Simulation summary

## AlGa₄P₅ (space group I-4)
PET-MAD-S 1.6+D3(BJ) (machine-learned potential) results
single-crystal elastic constant C44: 64.82 GPa
ν (Hill average): 0.248
estimated Vickers hardness (empirical correlation): 7.484 GPa
isotropic aggregate VP: 6.215 km/s
polycrystalline shear wave velocity: 3.599 km/s
Debye temperature from elastic wave velocities: 438.2 K

## PtAu (space group R-3m)
MACE-MPA-0 (machine-learned potential) results
single-crystal elastic constant C44: 25.59 GPa

## Ga8P5As2Sb (space group R3m)
PET-OMat-S (machine-learned potential) results
single-crystal elastic constant C44: 37.66 GPa
ν (Hill average): 0.238
estimated Vickers hardness (empirical correlation): 6.143 GPa
isotropic aggregate VP: 5.121 km/s
polycrystalline shear wave velocity: 3.002 km/s
Debye temperature from elastic wave velocities: 350.3 K

## Zn₃Zr (space group Pm-3m)
DFT-LDA results
single-crystal elastic constant C44: 82.52 GPa
ν (Hill average): 0.301
isotropic aggregate VP: 5.040 km/s
polycrystalline shear wave velocity: 2.688 km/s
Debye temperature from elastic wave velocities: 358.2 K

## Zn₂Cd₄S₅Te (space group P3m1)
PET-OMAD-S (machine-learned potential) results
single-crystal elastic constant C44: 15.62 GPa

## D022 Al₃Ti
EAM (force field) results
remark: doubtful: it relaxed to a cell whose proportions differ from the given one's by over 8%
single-crystal elastic constant C44: 24.45 GPa
ν (Hill average): 0.316
isotropic aggregate VP: 4.922 km/s
polycrystalline shear wave velocity: 2.553 km/s
Debye temperature from elastic wave velocities: 330.3 K
experiment: C44 = 92 GPa (tetragonal, single crystal), Poisson's ratio = 0.16 (single crystal), Debye temperature = 681 K (single crystal, 295 K, from elastic constants, ultrasonic velocities)

## NbTaN₂ (space group P-6)
PET-OMat-S (machine-learned potential) results
single-crystal elastic constant C44: 182.9 GPa
ν (Hill average): 0.259
isotropic aggregate VP: 6.956 km/s
polycrystalline shear wave velocity: 3.969 km/s
Debye temperature from elastic wave velocities: 578.6 K

## In4S3Se3 (space group R32)
PET-MAD-S 1.6 (machine-learned potential) results
single-crystal elastic constant C44: 16.58 GPa
ν (Hill average): 0.364
isotropic aggregate VP: 4.293 km/s
polycrystalline shear wave velocity: 1.986 km/s
Debye temperature from elastic wave velocities: 230.9 K

## CsCl-type LiHg (space group Pm-3m)
DFT (PBEsol) results
single-crystal elastic constant C44: 33.14 GPa
ν (Hill average): 0.276
isotropic aggregate VP: 2.650 km/s
polycrystalline shear wave velocity: 1.474 km/s
Debye temperature from elastic wave velocities: 189.3 K

## SnSi9 (space group I-4m2)
PET-MAD-S 1.6 (machine-learned potential) results
single-crystal elastic constant C44: 61.06 GPa

## SrInN (space group P4₂/mmc)
PET-MAD-S 1.6 (machine-learned potential) results
single-crystal elastic constant C44: 33.57 GPa
ν (Hill average): 0.258
isotropic aggregate VP: 4.401 km/s
polycrystalline shear wave velocity: 2.514 km/s
Debye temperature from elastic wave velocities: 299.2 K

## SnCoSb₂ (space group R3m)
PET-OMat-S (machine-learned potential) results
single-crystal elastic constant C44: 1.94 GPa
ν (Hill average): 0.444

## Ag₅Ge₂ (space group R-3m)
MACE-MPA-0 (machine-learned potential) results
single-crystal elastic constant C44: 15.53 GPa
ν (Hill average): 0.401
isotropic aggregate VP: 3.275 km/s
polycrystalline shear wave velocity: 1.333 km/s
Debye temperature from elastic wave velocities: 168.5 K

## ZnV₄C₃ (space group P6₃/mmc)
MACE-MPA-0 (machine-learned potential) results
single-crystal elastic constant C44: 131.0 GPa
ν (Hill average): 0.278
isotropic aggregate VP: 8.197 km/s
polycrystalline shear wave velocity: 4.543 km/s
Debye temperature from elastic wave velocities: 687.5 K

## NbTaLi₂O₆ (space group R-3)
PET-OMat-S (machine-learned potential) results
single-crystal elastic constant C44: 113.6 GPa
ν (Hill average): 0.220
isotropic aggregate VP: 6.779 km/s
polycrystalline shear wave velocity: 4.063 km/s
Debye temperature from elastic wave velocities: 602.6 K

## ZnSiPAs (space group R3m)
PET-OMat-S (machine-learned potential) results
single-crystal elastic constant C44: 36.03 GPa
ν (Hill average): 0.331
isotropic aggregate VP: 5.092 km/s
polycrystalline shear wave velocity: 2.558 km/s
Debye temperature from elastic wave velocities: 309.5 K

## Fe₃PtCo₃W (space group P-4m2)
MACE-MPA-0 (machine-learned potential) results
single-crystal elastic constant C44: 121.5 GPa
ν (Hill average): 0.319

## Ga₄As₃ (space group R-3m)
PET-OMat-S (machine-learned potential) results
single-crystal elastic constant C44: 6.73 GPa
ν (Hill average): 0.446
isotropic aggregate VP: 3.195 km/s
polycrystalline shear wave velocity: 1.000 km/s
Debye temperature from elastic wave velocities: 124.9 K

## TiN
DFT (PBE) results
single-crystal elastic constant C44: 162.4 GPa
ν (Hill average): 0.227
isotropic aggregate VP: 9.891 km/s
polycrystalline shear wave velocity: 5.878 km/s
Debye temperature from elastic wave velocities: 912.0 K
experiment: C44 = 163 GPa (cubic), Poisson's ratio = 0.222 (ceramic, hot isostatically pressed at 180 MPa, about 99.3% dense, vibrating discs), longitudinal speed of sound = 9.4 km/s (Brillouin scattering), transverse speed of sound = 5.72 km/s (Brillouin scattering), Debye temperature = 636 K (B1, calorimetric, computed per mole of metal atoms only, low-temperature specific heat)

## CoCuSi2As2 (space group R3m)
SevenNet-l3i5 (machine-learned potential) results
single-crystal elastic constant C44: 13.98 GPa

## SnZn₄SiO₈ (space group I-4)
rigid-ion Morse (force field) results
single-crystal elastic constant C44: 48.90 GPa
ν (Hill average): 0.375
isotropic aggregate VP: 5.668 km/s
polycrystalline shear wave velocity: 2.537 km/s
Debye temperature from elastic wave velocities: 368.3 K

## ZnAc₂Ge (space group Fm-3m)
DFT (r2SCAN) results
single-crystal elastic constant C44: 26.17 GPa
ν (Hill average): 0.304
isotropic aggregate VP: 3.093 km/s
polycrystalline shear wave velocity: 1.641 km/s
Debye temperature from elastic wave velocities: 176.5 K

## Al₂RuBiO₆ (space group R3)
SevenNet-l3i5 (machine-learned potential) results
single-crystal elastic constant C44: 69.95 GPa
ν (Hill average): 0.306
isotropic aggregate VP: 6.033 km/s
polycrystalline shear wave velocity: 3.191 km/s
Debye temperature from elastic wave velocities: 482.2 K

## SnCdSSe (space group R3m)
DFT (PBEsol) results
single-crystal elastic constant C44: 28.39 GPa
ν (Hill average): 0.333
isotropic aggregate VP: 4.007 km/s
polycrystalline shear wave velocity: 2.005 km/s
Debye temperature from elastic wave velocities: 235.3 K

## Zn₂CdMgS₄ (space group P3m1)
SevenNet-0 (machine-learned potential) results
single-crystal elastic constant C44: 19.64 GPa
ν (Hill average): 0.333
isotropic aggregate VP: 4.927 km/s
polycrystalline shear wave velocity: 2.466 km/s
Debye temperature from elastic wave velocities: 292.2 K

## AlScYN₃ (space group P3m1)
PET-MAD-S 1.6 (machine-learned potential) results
single-crystal elastic constant C44: 129.4 GPa
ν (Hill average): 0.235
isotropic aggregate VP: 8.426 km/s
polycrystalline shear wave velocity: 4.962 km/s
Debye temperature from elastic wave velocities: 728.1 K

## GaAl₄N₅ (space group R3m)
PET-MAD-S 1.6+D3(BJ) (machine-learned potential) results
single-crystal elastic constant C44: 110.4 GPa
ν (Hill average): 0.233
estimated Vickers hardness (empirical correlation): 19.36 GPa
isotropic aggregate VP: 9.702 km/s
polycrystalline shear wave velocity: 5.728 km/s
Debye temperature from elastic wave velocities: 862.1 K

## Al₆InSb₇ (space group R3m)
PET-OMat-S (machine-learned potential) results
single-crystal elastic constant C44: 22.77 GPa
ν (Hill average): 0.267
estimated Vickers hardness (empirical correlation): 3.866 GPa
isotropic aggregate VP: 4.322 km/s
polycrystalline shear wave velocity: 2.437 km/s
Debye temperature from elastic wave velocities: 256.7 K

## TiTa₂C₂ (space group R-3m)
PET-OMat-S (machine-learned potential) results
single-crystal elastic constant C44: 120.1 GPa
ν (Hill average): 0.260
isotropic aggregate VP: 6.008 km/s
polycrystalline shear wave velocity: 3.419 km/s
Debye temperature from elastic wave velocities: 487.4 K

## GeSn9 (space group R3m)
GFN1-xTB (tight binding) results
single-crystal elastic constant C44: 16.84 GPa

## MnCdSeTe (space group R-3m)
PET-OMat-S (machine-learned potential) results
remark: doubtful: it relaxed to a cell whose proportions differ from the given one's by over 8%
single-crystal elastic constant C44: 21.84 GPa

## Li₂PBiO₆ (space group R3)
PET-OMAD-S+D3(BJ) (machine-learned potential) results
single-crystal elastic constant C44: 18.94 GPa
ν (Hill average): 0.278
isotropic aggregate VP: 4.925 km/s
polycrystalline shear wave velocity: 2.732 km/s
Debye temperature from elastic wave velocities: 422.5 K